Calculated properties

Task: estimate the rSCAN result for the hafnium titanium molybdenum nitride HfTi2MoN2 [C2, monoclinic].
Answer: computed electronic band gap 0.00 eV

Task: estimate the r2SCAN result for Al2MnCu intermetallic [P4/mmm, tetragonal].
Answer: computed electronic band gap 0.00 eV

Task: estimate the LDA result for IrAl3 intermetallic [C2/m, monoclinic].
Answer: computed electronic band gap 0.00 eV

Q: What does r2SCAN give for a (111) film of Zr (about 10 Å thick, with Hf for the outermost Zr)?
A: The computed electronic band gap is 0.00 eV.

Q: What does PBE0@PBE give for Mo4S5SeTe2 [Cm, monoclinic]?
A: The computed electronic band gap is 1.83 eV.

Task: estimate the HSE06@PBE result for the (010) surface of Ga2Al2P3As [Cm] (3.9 Å film).
Answer: computed electronic band gap 2.76 eV

Task: estimate the r2SCAN result for Ga2AsCl [Pmn21].
Answer: computed electronic band gap 1.25 eV

Q: What does r2SCAN+rVV10 give for a free-standing 2D crystal of PbGeO2 [Pc, monoclinic] (1 layer)?
A: The computed electronic band gap is 2.70 eV.

Task: estimate the HSE06 result for GeTi2SnO8 [R3m, rhombohedral].
Answer: computed electronic band gap 5.39 eV

Q: What does LDA give for the (110) face of chalcopyrite silver gallium selenide (8.4 Å film)?
A: The computed electronic band gap is 1.32 eV.
In the lab, bulk AgGaSe2 (I-42d) shows a band gap of 1.83 eV.

Task: estimate the HSE06@PBE result for the (11-20) surface of InGaN2 [P3m1] (10.1 Å film).
Answer: computed electronic band gap 1.65 eV
Measurements on In0.5Ga0.5N (alloy, wurtzite, P63mc) find a band gap of 1.75 eV (film, 295 K, optical absorption).

Task: estimate the PBE result for the (110) face of tungsten rhenium boride WReB [Fmmm, orthorhombic] (4.0 Å film).
Answer: computed electronic band gap 0.00 eV

Task: estimate the HSE06@PBE result for zinc-blende SiSn.
Answer: computed electronic band gap 0.96 eV

Task: estimate the PBE result for the hafnium nickel arsenide HfNi4As2 [P42/mnm, tetragonal].
Answer: computed electronic band gap 0.00 eV

Q: What does PBEsol give for a (10-11) film of NaNbO3 (about 9 Å thick)?
A: The computed electronic band gap is 3.79 eV.

Task: estimate the PBE+D4 result for the (010) face of AlCu intermetallic [P21/m, monoclinic] (8.1 Å film).
Answer: computed electronic band gap 0.00 eV
When bulk AlCu (C2/m) is measured, the band gap is 0 eV (metallic, no gap).

Q: What does LDA give for the (110) face of scandium indium nitride ScInN2 [P4/mmm, tetragonal] (11.4 Å film) (remark: doubtful: the gap is so narrow that the bands may be crossed or inverted)?
A: The computed electronic band gap is 0.05 eV.

Q: What does GW (G₀W₀@PBE) give for diamond cubic silicon?
A: The computed electronic band gap is 1.04 eV.
Experimentally, it has a band gap of 1.12 eV (diamond cubic, 300 K, absorptance spectroscopy with Tauc analysis).

Q: What does revPBE give for epsilon-cobalt monosilicide?
A: The computed electronic band gap is 0.00 eV.

Q: What does HSE06 give for the (110) surface of zinc-blende CuCl [F-43m] (9.4 Å film)?
A: The computed electronic band gap is 2.75 eV.
Experimentally, bulk CuCl (F-43m) has a band gap of 3.31 eV.

Q: What does PBEsol give for the (010) face of HfZrIn2 intermetallic [P21/m, monoclinic] (4.1 Å film)?
A: The computed electronic band gap is 0.00 eV.

Task: estimate the PBEsol result for VSi2 [Fddd].
Answer: computed electronic band gap 0.00 eV
In experiments on VSi2 (P6222), the band gap is 0 eV (a metal, no gap).

Task: estimate the r2SCANh result for a free-standing 2D crystal of GeSb2Se2Te2 [R3m, rhombohedral] (2 layers) (remark: doubtful: the step to a band edge, which was taken from another method's bands, may not hold here).
Answer: computed electronic band gap 0.00 eV

Task: estimate the HSE06@PBE result for the (10-10) face of B4 magnesium selenide (18.3 Å film).
Answer: computed electronic band gap 3.53 eV
When bulk MgSe (zincblende, F-43m) is measured, the band gap is 4.0 eV.

Task: estimate the LDA result for the cerium rhodium arsenide CeRhAs [Pnma, orthorhombic].
Answer: computed electronic band gap 0.00 eV

Q: What does HSE06@PBE give for Cd2HgSTe2 [Imm2, orthorhombic]?
A: The computed electronic band gap is 0.79 eV.

Q: What does PBEsol give for the (100) surface of HfO2 [Pca21] (10.5 Å film)?
A: The computed electronic band gap is 2.22 eV.
As measured, HfO2 (phase not stated) has a band gap of 5.6 eV (approximate, gate dielectric).

Task: estimate the PBE0@PBE result for TlInIBr [P4mm, tetragonal].
Answer: computed electronic band gap 2.90 eV

Q: What does HSE06@PBE give for the (11-20) face of cadmium zinc telluride Cd2ZnTe3 [P3m1, trigonal] (6.9 Å film)?
A: The computed electronic band gap is 2.20 eV.

Task: estimate the non-SCC DFTB+LJ (tight binding) result for a free-standing 2D crystal of 3R-molybdenum disulfide (1 layer).
Answer: computed electronic band gap 2.13 eV

Task: estimate the LDA result for a free-standing 2D crystal of Zr2SSe3 [Cm, monoclinic] (2 layers).
Answer: computed electronic band gap 0.43 eV

Task: estimate the PBE result for the (001) surface of MnS2 [Pa-3] (5.4 Å film).
Answer: computed electronic band gap 0.00 eV